DFT results

We ran PBEsol+D3(BJ) on rhombohedral Ga2NP (R3m, #160) and found that its density of states N(E) averaged over approximately EF ± 0.2 eV is 0.077 states/eV per atom.
We ran PBE on WGe2SiO8 (Immm) and found that its first-shell O bond distance (max.) is 2.023 angstrom.
We ran PBE on a sheet of SnBiAuTe4 and found that its ⟨dNN⟩ is 2.995 angstrom, its distance between the outermost atomic planes is 10.66 angstrom, its cell parameter a is 4.340 angstrom and its average Au-site bond length (6 nearest neighbors) is 2.943 angstrom.
When monoclinic Ta3Nb3CN5 (Cm, #8) is calculated with r2SCAN (remark: doubtful: it includes the strain energy of another functional's geometry), the enthalpy of formation is -1.13 eV/atom.
When trigonal ordered Mg0.375Zn0.625O (P3m1, #156) (P3m1 ordering, 25% unlike pairs) is calculated with PBE, the theoretical band-gap energy is 1.32 eV.
We ran PBE on rhombohedral VSi6C7 (R3m, #160) and found that its enthalpy of formation is -0.09 eV/atom.
When titanium aluminum carbide 312 MAX phase is calculated with r2SCAN+rVV10 (remark: doubtful: it includes the strain energy of another functional's geometry), the enthalpy of formation is -0.93 eV/atom.
When Al (aluminum) is calculated with PBE, the average volume per atom is 16.5 Å3/atom. Experimentally, Al (Fm-3m) has a volume of 16.41 Å³/atom (diffraction).
We ran PET-OMAD-S (machine-learned potential) on tetragonal NbCu (P4/mmm, #123) (remark: without LO-TO splitting) and found that its ω_max(Γ) is 235 cm⁻¹.
We ran PBE on monoclinic Mn3PtCu2Al6 (P2/m, #10) (4.5 GPa) and found that its cell parameter a is 7.310 angstrom, its cell parameter along the b axis is 2.785 angstrom, its c lattice constant is 8.326 angstrom, its density is 6.870 g/cm^3 and its ⟨dNN⟩ is 2.563 angstrom.
When orthorhombic TaIr2WO8 (Cmm2, #35) is calculated with PET-OMAD-S (machine-learned potential) (remark: doubtful: it relaxed to a cell whose proportions differ from the given one's by over 8%; without LO-TO splitting), the ω_max(Γ) is 845 cm⁻¹.
We ran LDA on rhombohedral ordered Ga0.75Al0.25Sb (R3m, #160) (+1.12% shear deformation between [0001] and [1-100]) and found that its theoretical direct band gap is 0.188 eV.
We ran PBEsol on rhombohedral InAl3P2As2 (R3m, #160) ((0001) in-plane biaxial strain of -2.25%) and found that its average volume per atom is 22.1 Å3/atom.
We ran RPBE on cubic zirconium nitride ((001) in-plane biaxial strain of +3%) and found that its average volume per atom is 12.8 Å3/atom. Measurements on unstrained ZrN (Fm-3m) find a volume of 11.99 Å³/atom (diffraction).
When trigonal Na2LiF3 (P-3m1, #164) ((0001) in-plane biaxial strain of +2%) is calculated with GW (G0W0@PBE), the theoretical direct band gap is 10.61 eV.
We ran r2SCAN on rhombohedral LaAlO3 (R-3c) (at 2 GPa) and found that its cell parameter a is 5.346 angstrom, its c lattice constant is 13.06 angstrom, its density is 6.593 g/cm^3, its ⟨dNN⟩ is 2.020 angstrom and its average Al-site bond length (6 nearest neighbors) is 1.894 angstrom. Experimentally, LaAlO3 (perovskite, R-3c) at ambient pressure has a = 3.793 Å (pseudocubic perovskite cell). Experimentally, LaAlO3 (rhombohedral perovskite, R-3c) at ambient pressure has a density of 6.51 g/cm³.
We ran PBEsol on orthorhombic CaRuO3 (calcium ruthenium trioxide) (Pnma, #62) (+1.6% strain along [100], no Poisson relaxation) and found that its ⟨dNN⟩ is 2.047 angstrom, its shortest Ca nearest-neighbour distance is 2.289 angstrom and its first-shell Ca bond distance (max.) is 2.649 angstrom.
We ran rigid-ion Morse (force field) on kyanite (Al2SiO5) (+1% uniaxial deformation along [001]) and found that its average volume per atom is 9.1 Å3/atom. When unstrained Al2SiO5 (P-1) is measured, the volume is 9.17 Å³/atom (298 K, diffraction).
We ran HSE06@PBE on orthorhombic Sr2OCl2 (Cmmm, #65) and found that its theoretical direct band gap is 5.445 eV.
When trigonal CoZnOS (P3m1, #156) ((0001) in-plane biaxial strain of +1.2%) is calculated with PBEsol, the lattice strain perpendicular to the (0001) planes is -0.887 %.
When monoclinic ScInAl2N4 (P2/m, #10) is calculated with PET-OMAD-S (machine-learned potential), the enthalpy of formation is -1.07 eV/atom.
When orthorhombic HfTiCSi (Pmn2_1, #31) ((001) in-plane biaxial strain of -2.4%) is calculated with PET-OMAD-S (machine-learned potential), the energy difference ΔE with respect to the unstrained lattice is 20.99 meV/atom and the mean in-plane stress (negative in compression) is -11.03 GPa.
We ran MACE-MPA-0 (machine-learned potential) on trigonal Cd3S2Se (P3m1, #156) (+1% uniaxial deformation along [0001]) and found that its average volume per atom is 27.7 Å3/atom.
When hexagonal FeTaP2I2 (P-6m2, #187) ((0001) in-plane biaxial strain of -1.6%) is calculated with PBE+D3(BJ) (remark: doubtful), the energy difference ΔE with respect to the unstrained lattice is 5.721 meV/atom.